{"compound": "orthorhombic LaPdSn2", "space_group": "Cmcm, #63", "system": "(100) surface plane, 6.7-Å-thick slab", "method": "HSE06", "theoretical band gap Eg [eV]": 0.00}
{"compound": "Ti2NbCo", "system": "(110) film, about 8 Å thick (on the ordered crystal's own axes)", "method": "PBEsol", "DOS near EF (about ±0.2 eV) [states/eV per atom]": 1.046}
{"compound": "tetragonal MoRh3Al2", "space_group": "P4/mmm, #123", "method": "PBEsol", "frequency of the lowest Γ-point optical mode (negative values denote imaginary frequencies) [cm⁻¹]": 116.5}
{"compound": "YZnNiGe2", "space_group": "I-4m2", "system": "(100) surface, 8.0 Å film", "method": "PBEsol", "surface energy σ [J/m^2]": 1.45}
{"compound": "cubic ZrRuCoGa", "space_group": "F-43m, #216", "method": "PBEsol", "frequency of the lowest Γ-point optical mode (negative values denote imaginary frequencies) [cm⁻¹]": 193.4}
{"compound": "monoclinic PdGeS2Se", "space_group": "C2/m, #12", "system": "P_S center (2-fold site), substituted fraction x = 1/12", "method": "HSE06", "remark": "doubtful: it includes the strain energy of another functional's geometry", "energy of substitution [eV]": 1.65}
{"compound": "hexagonal InGaS3", "space_group": "P61, #169", "system": "Ir_In center, substituted fraction x = 1/6", "method": "LDA", "remark": "doubtful", "theoretical largest spacing between adjacent energy levels near the Fermi level [eV]": 0.210, "measured": "undoped InGaS3 (P61): band gap = 2.73 eV (imaging spectroscopic ellipsometry)"}
{"compound": "rhombohedral Fe4Ni", "space_group": "R-3m, #166", "system": "(10-11) surface plane, 6.3-Å-thick slab", "method": "LDA", "WF [eV]": 4.35}
{"compound": "trigonal LaYZn2In2", "space_group": "P-3m1, #164", "method": "AM05", "DOS near EF (about ±0.2 eV) [states/eV per atom]": 0.596}
{"compound": "orthorhombic KLiO", "space_group": "Cmce, #64", "system": "(010) surface plane, 9.5-Å-thick slab", "method": "PBEsol", "surface energy σ [J/m^2]": 0.90}
{"compound": "DyAgTe2", "space_group": "P-421m", "method": "PBEsol", "average volume per atom [Å³ per atom]": 28.4}
{"compound": "orthorhombic PdNi2B", "space_group": "Cmcm, #63", "method": "r2SCAN+SOC", "DOS near EF (about ±0.4 eV) [states/eV per atom]": 0.686}
{"compound": "Cu12InGaSn2", "space_group": "P-6m2", "method": "PBEsol", "DOS near EF (about ±0.4 eV) [states/eV per atom]": 0.291, "alloy formation enthalpy from the P-6m2 parent compounds Cu6InSn and Cu6GaSn [meV per atom]": 2.530}
{"compound": "monoclinic TiAg2Cu3Al4", "space_group": "Cm, #8", "system": "neutral B_i center, cell size N_atoms = 30", "method": "PBEsol", "DOS near EF (about ±0.4 eV) [states/eV per atom]": 0.472}
{"compound": "tetragonal TaW4", "space_group": "I4/m, #87", "system": "(100) surface plane, 17.8-Å-thick slab", "method": "LDA", "WF [eV]": 4.64}
{"compound": "tetragonal Ti3MnPd4", "space_group": "P4/mmm, #123", "method": "r2SCAN", "DOS near EF (about ±0.2 eV) [states/eV per atom]": 0.580, "shear modulus (VRH average) [GPa]": 52.67, "E_VRH [GPa]": 143.6, "c11 [GPa]": 225.5, "c12 [GPa]": 163.1, "c13 [GPa]": 149.5}
{"compound": "WCo2Ni", "space_group": "I-4m2", "system": "(100) surface, 7.1 Å film", "method": "LDA", "remark": "doubtful: it includes the strain energy of another functional's geometry", "surface energy σ [J/m^2]": 3.60}
{"compound": "monoclinic Mn2Ag2AlS6", "space_group": "C2/m, #12", "system": "(010) surface plane, 15.2-Å-thick slab", "method": "PBEsol", "WF [eV]": 5.40}
{"compound": "rhombohedral ScInTe2", "space_group": "R3m, #160", "system": "As_Te center (site 1 of 2), substituted fraction x = 1/14", "method": "r2SCAN", "lattice constant a [Å]": 4.175, "unit-cell parameter c [Å]": 24.27, "average distance from the dopant site to its 3 nearest neighbors [Å]": 2.747, "ΔV_atom/V_atom [%]": -1.954}
{"compound": "rhombohedral CuNbO3", "space_group": "R-3, #148", "method": "PBEsol", "remark": "doubtful", "conduction-band effective mass [mₑ]": 2.16}
{"compound": "trigonal W3Se2Te4", "space_group": "P3m1, #156", "system": "As_Se center (site 2 of 2), substituted fraction x = 1/8", "method": "r2SCAN", "remark": "doubtful: the moment doesn't fit the electron count, so bands are partly filled on this k-mesh", "total magnetic moment per cell [μ_B]": 0.682, "maximum atom-resolved spin moment [μ_B]": 0.077}
{"compound": "monoclinic ordered CdS0.75Te0.25", "space_group": "Pm, #6", "method": "HSE06", "theoretical largest spacing between adjacent energy levels near the Fermi level [eV]": 1.241, "theoretical occupied-unoccupied gap [eV]": 1.241}
{"compound": "tetragonal Hf5Co2Au", "space_group": "I4/mcm, #140", "system": "Ga_Au center, substituted fraction x = 1/4", "method": "vdW-DF-cx", "remark": "doubtful: it includes the strain energy of another functional's geometry", "energy of substitution [eV]": 0.26}
{"compound": "monoclinic LaAg8Cu4", "space_group": "C2/m, #12", "method": "vdW-DF-C09", "DOS near EF (about ±0.4 eV) [states/eV per atom]": 0.356}
{"compound": "rhombohedral La2RhSe", "space_group": "R-3m, #166", "system": "S_Se center, substituted fraction x = 1/7", "method": "HSE06", "remark": "doubtful: it includes the strain energy of another functional's geometry", "energy of substitution [eV]": -0.13}
{"compound": "hexagonal Hf3Zr3AuSb2", "space_group": "P-62m, #189", "system": "(10-10) surface plane, 20.0-Å-thick slab", "method": "HSE06", "WF [eV]": 4.07}
{"compound": "rhombohedral H4MnAs3NS6", "space_group": "R3, #146", "method": "PBEsol+DMFT", "largest long-lived d-shell local moment in the paramagnetic state [μ_B]": 4.793, "instantaneous d-shell moment (maximum over sites) [μ_B]": 4.816}
{"compound": "LaY2RhPd2Sn3", "space_group": "Amm2", "method": "PET-OMat-S (machine-learned potential)", "bulk modulus K [GPa]": 92}
{"compound": "monoclinic CdAt2", "space_group": "C2/m, #12", "method": "r2SCAN+rVV10", "conduction-band effective mass [mₑ]": 0.14}
{"compound": "trigonal SrCoSeO6", "space_group": "P312, #149", "system": "(11-20) surface plane, 4.9-Å-thick slab", "method": "HISS", "remark": "doubtful: this k-mesh is coarse for a metal", "E_vac − E_CBM [eV]": 4.95}
{"compound": "tetragonal HfTiNi2Ge4", "space_group": "P4mm, #99", "system": "Ta_Hf center, substituted fraction x = 1/4", "method": "optB88-vdW", "remark": "doubtful: it includes the strain energy of another functional's geometry", "energy of substitution [eV]": 1.16}
{"compound": "LaZnAl", "space_group": "Pnma", "system": "(100) surface, 11.5 Å film", "method": "PBEsol", "surface energy σ [J/m^2]": 1.33}